First-principles data

compound, symmetry, system, theory, calculated band gap [eV], observed
ZrTi3N4, C2/m, -, r2SCAN+rVV10, 0.0, -
CuO, -, "(101) film, about 8 Å thick", AM05, 0.0, -
KNaSiAs2, C2, -, HSE06@PBE, 1.6, -
KAgSb2S4 (100), C2, 6.8 Å slab, r2SCAN, 1.9, -
indium gallium aluminum phosphide (InGaAl2P4), P1, -, HSE06, 2.1, -
ordered PbSe0.25S0.75, -, 2D slab, LDA, 1.4, -
scandium yttrium oxide (ScYO3), Cm, -, r2SCAN+D3(BJ), 4.4, ScYO3 (amorphous): band gap = 6.0 eV (film)
InGaAlAs3, P3m1, "(11-20) surface, 8.3 Å film", PBEsol+D3, 1.1, -
intermetallic Pt3In2 (0001), P63/mmc, 13.7 Å slab, PBEsol, 0.0, "bulk Pt3In2 (P63/mmc): band gap = 0 eV (a metal, no gap)"
scandium indium nitride (Sc2InN3), C2/m, "(100) slab, 20.4 Å slab", PBEsol, 0.7, -
CsSnI2Br perovskite, P4/mmm, -, HSEsol, 0.8, CsSnI2Br (phase not stated): optical gap = 1.37 eV (Tauc plot)
Mg2SiSe6S, R3, "2D slab, 1 monolayer", PBE+D3(BJ), 0.8, -
intermetallic TiPt, -, "(100) slab, thickness ≈ 9 Å", r2SCAN, 0.0, -
intermetallic KHg2, -, "(110) slab, ~9 Å thick, outermost Hg replaced by Zn", PBEsol, 0.0, -
lutetium bismuth vanadium oxide (LuBiV2O8), I-4, -, mBJ, 2.8, -
tellurium, -, "(001) slab, ~10 Å thick, outermost Te replaced by S", r2SCAN, 0.0, -